Task: estimate the HSE06 result for Pb3ZnSTe2Se [Pm, #6] (uniaxial [001] strain of -1.2%).
Answer: calculated E_g (direct) 1.238 eV, strain energy 0.375 meV/atom and σ_uniaxial (tensile > 0) -0.326 GPa

Q: What does B1WC give for Na3BrF2 [P-3m1, #164]?
A: The calculated E_g (direct) is 3.869 eV.

Q: What does HSE06+D3(BJ) give for As2SSe2 [C2/m, #12]?
A: The calculated E_g (direct) is 1.189 eV.

In experiments on unstrained Cu2SiS3 (Cc), the band gap is 2.56 eV (powder).
Q: What does HISS give for Cu2SiS3 [Cmc2_1, #36] (+2.25% (010) biaxial strain, out-of-plane dimension fixed)?
A: The calculated E_g (direct) is 3.074 eV.